| Formula | Symmetry | Case | Functional | Remark | Result | experimental value |
|---|---|---|---|---|---|---|
| Ga2SeTe | P3m1, no. 156 | 2D sheet, 1-layer | PBE+D3(BJ) | - | energy of cleavage 0.31 J/m² | - |
| PtYZn (110) surface | I4mm, no. 107 | t_film = 5.0 Å | DFT-PBEsol | - | mean distance to the closest neighbouring atom 2.638 Å; separation of the film's two opposite outermost atomic planes 2.915 Å; shortest interatomic distance 2.564 Å | - |
| IrO2 | P42/mnm | Ta substituting for Ir, 1 in 8 | vdW-DF-C09 | - | density of states within about 0.4 eV of the Fermi energy 0.402 states/eV per atom | - |
| α-CTa2 (10-10) surface | P-3m1, no. 164 | t_film = 10.7 Å | DFT-PBE | - | work function Φ 3.15 eV | - |
| Hf2SSe2Te | Pm, no. 6 | 2D sheet, 2L | DFT (LDA) | doubtful | density of states within about 0.2 eV of the Fermi energy 0.102 states/eV per atom | - |
| Mo2S3Se | Pm, no. 6 | neutral Vac(Mo) center (next to 4 S and 2 Se), 36 atoms/cell | r2SCAN+D3(BJ) | - | mean outward relaxation of the nearest neighbours around the defect 0.007 Å; maximum host-atom displacement 0.148 Å | - |
| C2Pa | - | film with its surfaces parallel to the (001) planes, ~9 Å thick | DFT-r2SCAN | - | work function Φ 4.43 eV | - |
| MoSi4W | Pmmn, no. 59 | - | PET-OMat-S (machine-learned potential) | - | bulk modulus B0 209 GPa | - |
| InN4Sc3 | Pmmm, no. 47 | - | PET-OMAD-S (machine-learned potential) | - | average volume per atom 11.5 A^3/atom | - |
| R-Nb2O5 | C2/m | (100) surface, 19.3 Å film | HSE06@PBE | - | EA 3.74 eV | Nb2O5 (phase not stated): electron affinity 4.33 eV |
| ZrRuP | Pnma | - | vdW-DF-C09 | - | density of states within about 0.4 eV of the Fermi energy 0.551 states/eV per atom | - |
| AlAs2Ga5P4 | P3m1, no. 156 | - | DFT-PBE | - | calculated widest band gap in the vicinity of the Fermi level 0.470 eV; calculated energy gap between occupied and unoccupied states 0.470 eV | - |
| KNi2Se2 | I4/mmm | (100) surface, 3.9 Å film | DFT-r2SCAN | doubtful: it includes the strain energy of another functional's geometry | surface energy γ 0.36 J/m² | - |
| MoN6Ti5 (100) surface | C2/m, no. 12 | t_film = 13.4 Å | DFT-r2SCAN | - | calculated electronic band gap 0.00 eV | - |
| ZrSc3B2C4 | Amm2 | - | PET-OMAD-S (machine-learned potential) | - | bulk modulus B0 151 GPa | - |
| Bi2O2Se | I4/mmm, no. 139 | neutral Vac(Se) center, 25 atoms/cell | DFT-PBE | - | calculated widest band gap in the vicinity of the Fermi level 0.533 eV; calculated energy gap between occupied and unoccupied states 0.000 eV | - |
| HfPtSe2Te2 | P3m1, no. 156 | Bi(Te) center (next to 3 Pt), 1 out of 8 | PET-OMat-S (machine-learned potential) | doubtful: it includes the strain energy of another functional's geometry | energy of substitution 0.56 eV | - |
| GeO8SnZr2 | I-42m, no. 121 | - | rigid-ion Morse (force field) | - | max. Γ phonon freq. (computed cell) 884.0 cm⁻¹ | - |
| InGaZnO4 | R3m | (11-20) surface, 8.2 Å film | DFT (LDA) | - | ionization potential (IP) 6.35 eV | - |
| beta-BFe (001) surface | - | t_film = 4.0 Å | DFT-PBE | - | density of states within about 0.2 eV of the Fermi energy 0.366 states/eV per atom; DOS spin polarization near EF -44.52 %; largest single-site spin moment (m_max) 2.232 μB | - |
| AuCuPdSn2 (11-20) surface | P3m1, no. 156 | t_film = 4.4 Å | DFT-r2SCAN | doubtful | density of states within about 0.2 eV of the Fermi energy 0.357 states/eV per atom | - |
| BrIn2P | Pmn21, no. 31 | 2D sheet, 1-layer | HSE06@PBE | - | ionization potential (IP) 5.78 eV | - |
| GaTe | R3m, no. 160 | 2D sheet, 2L | rev-vdW-DF2 | - | calculated electronic band gap 0.86 eV | GaTe (C2/m): band gap 1.67 eV (nanostructure, 4 layers, room-temperature photoluminescence peak) |
| monoclinic InSe | - | 2D sheet, 2L | PBE+D3(BJ) | - | EA 4.00 eV | InSe (layered, R3m): electron affinity 4.45 eV (few layers) |